First-principles data

TaW₂MoS₈ (P3m1, No. 156) / PBE+D3(BJ) / average volume per atom: 17.7 Å³ per atom
ZnCdSeTe (P3m1, No. 156), +2% isotropic strain within the (112̄0) plane / PBEsol / average volume per atom: 28.7 Å³ per atom
YAlN₂ (Pm, No. 6) / PBEsol / average volume per atom: 11.7 Å³ per atom
Ga₂TeSe (P6̄m2, No. 187) / PBE+D3(BJ) / average volume per atom: 27.2 Å³ per atom
Ge₂SeTe (P4/mmm, No. 123), pressurized to 1.5 GPa / PET-OMat-S (machine-learned potential) / average volume per atom: 24.4 Å³ per atom
Ga₃Pb₂S₂ (R3̄m, No. 166) / LDA / average volume per atom: 21.5 Å³ per atom
Mg (Im-3m) / r²SCAN / average volume per atom: 22.4 Å³ per atom [experiment: Mg (P63/mmc): volume = 23.24 Å³/atom (diffraction)]
In3AlO6 (R3) / SevenNet-0 (machine-learned potential) / average volume per atom: 12.0 Å³ per atom
NaHgAs (P4/nmm, No. 129) / LAK / average volume per atom: 25.4 Å³ per atom
Al₄PAs₃ (P4̄3m, No. 215), +1% axial strain in the [001] direction / PET-OMat-S (machine-learned potential) / average volume per atom: 22.9 Å³ per atom
Ga₃AsSb₂ (P3m1, No. 156) / PBE / average volume per atom: 27.9 Å³ per atom
indium metal (R3̄m, No. 166) / PBE+D3(BJ) / average volume per atom: 26.3 Å³ per atom [experiment: In (I4/mmm): volume = 26.14 Å³/atom (diffraction)]
Sn₂GeSiO₈ (P2/m, No. 10), -1% isotropic strain within the (001) plane / r2SCAN+D3(BJ) / average volume per atom: 10.1 Å³ per atom
CaHfH₆ (R3̄m, No. 166) / PBE / average volume per atom: 7.6 Å³ per atom
Hf₃N₂O₃ (Cmcm, No. 63), -0.75% axial strain in the [100] direction / PBEsol / average volume per atom: 13.8 Å³ per atom
In₃P₂As (P3m1, No. 156) / LDA / average volume per atom: 25.6 Å³ per atom
ThNi₂ (Fd3̄m, No. 227) / MACE-MPA-0 (machine-learned potential) / average volume per atom: 16.6 Å³ per atom [experiment: ThNi2 (P6/mmm): volume = 17.47 Å³/atom (diffraction)]
AuNiPdSn (P3m1), +1.2% biaxial strain in the (11-20) plane / PET-MAD-S 1.6 (machine-learned potential) / average volume per atom: 18.3 Å³ per atom
RbKO8Br2 (R3m) / LDA / average volume per atom: 17.8 Å³ per atom
AgHgI₂ (P3m1, No. 156) / PBEsol / average volume per atom: 37.9 Å³ per atom
W₃GeSi₅ (Imm2, No. 44), +0.8% isotropic strain within the (001) plane / PBE / average volume per atom: 14.2 Å³ per atom
SnSiGe₂ (P3m1, No. 156), +2.4% axial strain in the [112̄0] direction / PBE / average volume per atom: 26.3 Å³ per atom
Mg2SnSiO6 (R3), -1.5% uniaxial strain along [0001] / rigid-ion Morse (force field) / average volume per atom: 10.2 Å³ per atom
Cs₂PbCdCl₆ (P4/mmm, No. 123), +1% isotropic strain within the (001) plane / PET-MAD-S 1.6+D3(BJ) (machine-learned potential) / average volume per atom: 32.9 Å³ per atom